DFT results

When N₃NbZr₂ in Cmcm is calculated with DFT-PBE (remark: doubtful), the energy relative to the I4/mmm ordering is 3.175 meV per atom. We ran DFT-PBEsol on FeCo3 in P4/mmm (+2% biaxial strain in the (001) plane) and found that its V/N is 10.8 Å^3/atom. We ran DFT-PBEsol on Dion–Jacobson layered perovskite CsLaNb₂O₇ and found that its a is 3.884 angstrom, its c is 11.26 angstrom, its calculated density is 5.567 g cm⁻³ and its mean NN distance is 2.105 angstrom. In the lab, CsLaNb2O7 (P4/mmm) shows a = 3.908, c = 11.16 Å (296 K, diffraction). We ran DFT-PBEsol on L21 Au₂InYb (remark: doubtful) and found that its a is 6.828 angstrom, its mean NN distance is 2.956 angstrom, its minimum distance from Au to its nearest neighbors is 2.956 angstrom and its longest Au–X distance (X = first-shell neighbor) is 2.956 angstrom. In experiments on it, a = 6.86 Å (Heusler type, 298 K, cubic cell doubled relative to CsCl cell). When Ga₂O₈Sc₂Si in C2/m is calculated with DFT-PBE, the calculated lowest direct band-gap energy E_dir is 3.029 eV. When Cd₂MgS₃ in P6₃mc (+2% (101̄0) biaxial strain) is calculated with DFT (LDA), the directional harmonic mean hole mass ⟨1/mh*⟩⁻¹ is 0.385 m_e, the strain energy Es is 4.755 meV per atom and the direction-averaged in-plane stress σip (positive for tension) is 1.604 GPa. When FeLuNiO₄ in R3m (-2% (0001) biaxial strain) is calculated with DFT-PBE, the V/N is 11.6 Å^3/atom. When Cs₂F₆MnNi in R3m is calculated with DFT (r2SCAN), the net magnetic moment μ is 0.20 μ_B/atom. When CsMn0.5Ni0.5F3 (alloy, 6H, P63/mmc) is measured, the saturation moment per atom is 0.088 μB (0 K). We ran SevenNet-l3i5 (machine-learned potential) on ordered VS₁.₇₅Se₀.₂₅ in R3m and found that its V/N is 18.6 Å^3/atom. We ran DFT-PBEsol on AsGa₆Sb₅ in Pm and found that its formation energy is -0.14 eV/atom. When ordered Mg₀.₅Cd₀.₅Se₀.₂₅Te₀.₇₅ in Fmm2 is calculated with DFT-PBEsol (remark: without LO-TO splitting), the top zone-centre optical mode is 271 1/cm. We ran DFT-PBEsol on WO3 in P-421m (+1% uniaxial strain along [110]) (remark: without LO-TO splitting) and found that its top zone-centre optical mode is 1032 1/cm. We ran DFT (r2SCAN) on titanium(IV) oxide (TiO₂) in P4₂/mnm (constrained to the SnO₂ lattice) and found that its Voigt–Reuss–Hill shear modulus is 84.73 GPa, its Young's modulus E in the Hill approximation is 200.2 GPa, its elastic constant C11 is 157.8 GPa, its elastic constant C12 is 37.98 GPa and its elastic constant C13 is 87.39 GPa. Experiment gives unstrained TiO2 (P42/mnm) a C12 of 175 GPa (single crystal, 300 K) and a C13 of 146 GPa. Experiment gives unstrained TiO2 (rutile, P42/mnm) a shear modulus of 113.1 GPa, a Young's modulus of 293 GPa and a C11 of 269 GPa (298 K). When cubic dirubidium hexafluoromanganate (+1.6% (111) biaxial strain) is calculated with HSEsol, the maximum atom-resolved spin moment is 2.896 Bohr magnetons. We ran DFT-PBE on Ca2Ni3Ge2 in Pmma and found that its maximum atom-resolved spin moment is 0.000 Bohr magnetons. When LiNaSe in F4̄3m (-1.5% (001) biaxial strain) is calculated with DFT-PBE, the calculated density is 2.699 g cm⁻³, the mean NN distance is 2.792 angstrom, the minimum distance from Na to its nearest neighbors is 2.792 angstrom, the longest Na–X distance (X = first-shell neighbor) is 2.792 angstrom and the relative change in the (001) interplanar spacing is 0.917 %. When ordered GeS₁.₅Te₀.₅ in P3m1 is calculated with SevenNet-0 (machine-learned potential) (remark: doubtful: it includes the strain energy of another functional's geometry), the formation energy is -0.19 eV/atom. We ran DFT-PBE on lanthanum scandium oxide (LaScO₃) in P3m1 and found that its total (electronic + ionic) dielectric constant is 25.9. As measured, LaScO3 (Pnma) has a static permittivity of 30 (298 K). When Ge₂Si₂Ta₃W in Pm is calculated with DFT (r2SCAN), the average distance from the Ta site to its 12 nearest neighbors is 2.883 angstrom. When CNNbTa in P3m1 (+1.2% (112̄0) biaxial strain) is calculated with DFT-PBEsol, the relative change in the (112̄0) interplanar spacing is -1.555 %. We ran LDA+SOC on tellurium (Te) in Pm3̄m (P = 4.5 GPa) and found that its near-Fermi-level density of states (DOS, window half-width ≈ 0.2 eV) is 0.534 states/eV per atom. When ordered Si₀.₅Sn₀.₅ in R3m ([112̄0] axis strained uniaxially by -0.75%) is calculated with DFT-PBE, the near-Fermi-level density of states (DOS, window half-width ≈ 0.2 eV) is 0.111 states/eV per atom, the strain energy Es is 0.295 meV per atom and the uniaxial stress (+ tensile, − compressive) is -0.491 GPa. We ran DFT-PBE on Bi₂Sc₃Ta₃ in Amm2 (P = 2 GPa) and found that its V/N is 20.9 Å^3/atom. When ordered WS₀.₇₅Se₁.₂₅ in Pm (under +1.2% shear between [010] and [001]) is calculated with r2SCAN+rVV10, the directional harmonic mean hole mass ⟨1/mh*⟩⁻¹ is 0.711 m_e.